PBE+D3(BJ) run on AlB2As3 [No. 187], at a pressure of 2 GPa finished: average volume per atom = 16.8 Å³ per atom
PBE run on InGaO3 [R-3], +1% biaxial strain in the (0001) plane finished: average volume per atom = 11.7 Å³ per atom [observed: unstrained InGaO3 (P63/mmc): volume 11.42 Å³/atom (diffraction)]